With PBEsol, we obtain for the (100) surface plane of RuRhCo in I4mm (9.2 Å thick) (remark: doubtful) a total magnetic moment per atom of 0.47 Bohr magnetons per atom.
Calculations on the (110) surface of Nb2VMo in F-43m (4.5 Å film) with WC yield a mean density of states in a window of roughly ±0.2 eV centred on E$_F$ of 1.459 states/eV per atom.
With vdW-DF-cx, we obtain for a Mo dopant on a Nb site in RbNbAsO$_5$Cl in P4/nmm (1 out of 4) a net μ$_{spin}$ per cell of 1 μB and a maximum local spin moment of 0.754 μB.
With optB88-vdW, we obtain for a Zn dopant on a Ga site (site 4 of 5) in InGa$_5$PAs$_5$ in Pm (1 out of 10) (remark: doubtful: it includes the strain energy of another functional's geometry) a ΔE$_{sub}$ of 0.61 eV.
With PBEsol, we obtain for ZrCuAl in P-6m2 a mean density of states in a window of roughly ±0.4 eV centred on E$_F$ of 0.631 states/eV per atom.
With TM, we obtain for an Au dopant on a Co site (site 2 of 2) in RuCo$_3$Si$_8$ in Fmmm (1 out of 6) (remark: doubtful: it includes the strain energy of another functional's geometry) a ΔE$_{sub}$ of 1.68 eV.
With PBEsol, we obtain for BaCaTi2O6 in Pmm2 an electron effective mass of 0.68 m₀.
With PET-OMat-S (machine-learned potential), we obtain for Pt$_2$CoPdNi$_{12}$ in Fmm2 a K$_0$ of 200 GPa.
With HSE06, we obtain for a neutral Pd antisite on the Ni site (6-fold site) in PdNi$_5$Se$_8$ in I-4m2 (28-atom host supercell) a mean density of states in a window of roughly ±0.4 eV centred on E$_F$ of 0.412 states/eV per atom.
Calculations on Sc$_2$C in P-3m1 with PBEsol yield a mean density of states in a window of roughly ±0.4 eV centred on E$_F$ of 0.825 states/eV per atom.
With SevenNet-l3i5+D3(BJ) (machine-learned potential), we obtain for a sheet of ZrS2 in R-3m (3 layers) an energy of cleavage of 0.40 J/m².
Calculations on the (010) surface plane of InAl$_2$B$_2$As$_5$ in Cm (5.6 Å thick) with r2SCAN yield an E$_{surf}$ of 0.76 J/m².
Calculations on CdI2-type SiS$_2$ with PET-OMat-S+D3(BJ) (machine-learned potential) yield a cell volume per atom of 18.0 Å³/atom. Experimentally, SiS2 (I-42d) has a volume of 21.34 Å³/atom (diffraction).
Calculations on Pd$_6$Sn$_2$P in P31m with HSE06 yield a mean density of states in a window of roughly ±0.4 eV centred on E$_F$ of 0.206 states/eV per atom.
With HSE06, we obtain for a (100)-oriented slab of TiVAl$_2$ (~8 Å thick ({110} of the parent tetragonal lattice), outermost Al replaced by Ga) a mean density of states in a window of roughly ±0.2 eV centred on E$_F$ of 0.551 states/eV per atom.
Calculations on a neutral missing Pt atom (site 2 of 3) in Ba$_2$Pt$_5$Ga$_4$ in Fmmm (33-atom simulation cell, with respect to the elemental phases) with PBEsol yield a formation energy E$_f$ of 1.68 eV.